Formula  Symmetry  Case  Theory  Result  observed
AlHf₂  Cmcm  -  r2SCAN  a 3.186 Å; b-axis lattice constant 15.21 Å; unit-cell parameter c 4.932 Å; mass per unit volume 10.67 g/cm³; average nearest-neighbor distance 2.951 Å; average distance from Hf to its 12 nearest neighbors 3.052 Å  AlHf2 (I4/mcm): density 10.283 g/cm³ (X-ray)
Zn₂GdGe₂  I4/mmm  -  PBEsol  a 4.019 Å; unit-cell parameter c 11.33 Å; mass per unit volume 7.861 g/cm³; average nearest-neighbor distance 2.656 Å; average distance from Ge to its 5 nearest neighbors 2.545 Å  -
CuNi₃  C2/m  -  PBEsol  a 8.176 Å; b-axis lattice constant 2.462 Å; unit-cell parameter c 4.274 Å; mass per unit volume 9.395 g/cm³; average nearest-neighbor distance 2.448 Å; angle β between the conventional lattice vectors a and c 100.1 deg  -
cubic perovskite NbSrO₃  -  -  r2SCAN  a 4.038 Å; mass per unit volume 5.764 g/cm³; average nearest-neighbor distance 2.186 Å; average distance from Sr to its 12 nearest neighbors 2.855 Å  a = 4.023 Å (cubic perovskite)
β-Cu₃Ti  -  -  r2SCAN  a 4.276 Å; b-axis lattice constant 5.390 Å; unit-cell parameter c 4.390 Å; mass per unit volume 7.828 g/cm³; average nearest-neighbor distance 2.518 Å; average distance from Cu to its 12 nearest neighbors 2.615 Å  -
NbTaCSe₂  -  freestanding sheet, 180°-twisted bilayer, Se-on-C stacking  r2SCAN+D3(BJ)  a 3.321 Å; average nearest-neighbor distance 2.386 Å; geometric thickness (center to center of the outermost atoms) 14.87 Å; centre-to-centre interlayer spacing 9.000 Å  -
Ti₃S  Cmcm  -  r2SCAN  a 3.342 Å; b-axis lattice constant 9.343 Å; unit-cell parameter c 7.687 Å; mass per unit volume 4.861 g/cm³; average nearest-neighbor distance 2.491 Å; average distance from S to its 9 nearest neighbors 2.536 Å  -
HfLi2Au2Hg  Cm  -  r2SCAN  a 9.588 Å; b-axis lattice constant 3.342 Å; unit-cell parameter c 7.086 Å; mass per unit volume 12.16 g/cm³; average nearest-neighbor distance 2.734 Å; angle β between the conventional lattice vectors a and c 108.9 deg  -
cubic titanium trialuminide  -  -  r2SCAN  a 3.956 Å; mass per unit volume 3.456 g/cm³; average nearest-neighbor distance 2.797 Å; average distance from Al to its 12 nearest neighbors 2.797 Å  a = 3.967 Å (metastable L1_2, AuCu3 type, made by mechanical alloying); TiAl3 (I4/mmm): density 3.4 g/cm³
Cu₂Gd  Imma  -  PBEsol  a 4.279 Å; b-axis lattice constant 6.755 Å; unit-cell parameter c 7.210 Å; mass per unit volume 9.062 g/cm³; average nearest-neighbor distance 2.621 Å; average distance from Gd to its 16 nearest neighbors 3.140 Å  a = 4.32, b = 6.858, c = 7.33 Å (orthorhombic, distorted AlB2-type, diffraction, on the paper's own axes)
VZnGa2  I-4m2  -  r2SCAN  a 3.643 Å; unit-cell parameter c 8.596 Å; mass per unit volume 7.446 g/cm³; average nearest-neighbor distance 2.576 Å; average distance from Ga to its 12 nearest neighbors 2.737 Å  -
zinc metastannate (ZnSnO₃)  -  freestanding sheet, 180°-twisted bilayer with O directly above non-interfacial O  r2SCAN+D3(BJ)  a 3.246 Å; average nearest-neighbor distance 2.014 Å; geometric thickness (center to center of the outermost atoms) 11.41 Å; centre-to-centre interlayer spacing 7.068 Å  -
D019 Ir₃W  -  -  r2SCAN  a 5.520 Å; unit-cell parameter c 4.405 Å; mass per unit volume 21.73 g/cm³; average nearest-neighbor distance 2.718 Å; average distance from W to its 12 nearest neighbors 2.740 Å  a = 5.496, c = 4.39 Å (diffraction)
Al₂InPSb₂  Imm2  -  r2SCAN  a 4.311 Å; b-axis lattice constant 12.80 Å; unit-cell parameter c 6.072 Å; mass per unit volume 4.393 g/cm³; average nearest-neighbor distance 2.505 Å; average distance from In to its 4 nearest neighbors 2.713 Å  -
CoMn₃  P6̄m2  -  PBEsol  a 2.445 Å; unit-cell parameter c 7.850 Å; mass per unit volume 9.145 g/cm³; average nearest-neighbor distance 2.413 Å; average distance from Co to its 12 nearest neighbors 2.427 Å  -
AlCuNiZr  P3̄m1  -  r2SCAN  a 4.140 Å; unit-cell parameter c 8.021 Å; mass per unit volume 6.707 g/cm³; average nearest-neighbor distance 2.513 Å; average distance from Zr to its 14 nearest neighbors 2.893 Å  -